{"compound": "LuSb2O4Cl", "space_group": "P4/mmm", "method": "MACE-MPA-0 (machine-learned potential)", "volume [Å³ per atom]": 15.2}
{"compound": "Mg-Ta-Ir compound MgTaIr₂", "space_group": "P4/mmm", "method": "SevenNet-l3i5 (machine-learned potential)", "volume [Å³ per atom]": 16.4}
{"compound": "ZnCdO₂ (zinc cadmium oxide)", "space_group": "P4/mmm", "system": "uniaxial strain ε = +3.6% along [001]", "method": "vdW-DF2", "volume [Å³ per atom]": 13.1}
{"compound": "C1 Ge1 Si2 Sn2", "space_group": "Cm", "method": "DFT (PBEsol)", "volume [Å³ per atom]": 20.8}
{"compound": "La-Ni-Mg compound LaNi₂Mg", "space_group": "R-3m", "method": "DFT (PBEsol)", "volume [Å³ per atom]": 18.9}
{"compound": "Mn₃B₄ (manganese boride)", "space_group": "Immm", "lab value": "volume 8.24 Å³/atom (diffraction)", "method": "r²SCAN-L", "volume [Å³ per atom]": 8.0}
{"compound": "VAuAl", "space_group": "P63/mmc", "method": "r2SCAN meta-GGA", "remark": "not the ground state", "volume [Å³ per atom]": 15.8}
{"compound": "CaMnRhP2", "space_group": "I-4m2", "method": "r2SCAN meta-GGA", "volume [Å³ per atom]": 15.4}
{"compound": "Be5 Se2 Te3", "space_group": "I-4m2", "method": "DFT (PBEsol)", "volume [Å³ per atom]": 19.9}
{"compound": "C1 Ge1 Si3 Sn5", "space_group": "Cm", "system": "biaxially strained by -3% in the (001) plane", "method": "DFT-LDA", "volume [Å³ per atom]": 22.7}
{"compound": "ZnO (zinc oxide)", "space_group": "P3m1", "lab value": "ZnO (P63mc): volume 11.90 Å³/atom (293 K, diffraction)", "method": "B3PW91", "volume [Å³ per atom]": 12.1}
{"compound": "BaAl3", "space_group": "Pmmm", "method": "DFT (PBEsol)", "volume [Å³ per atom]": 23.1}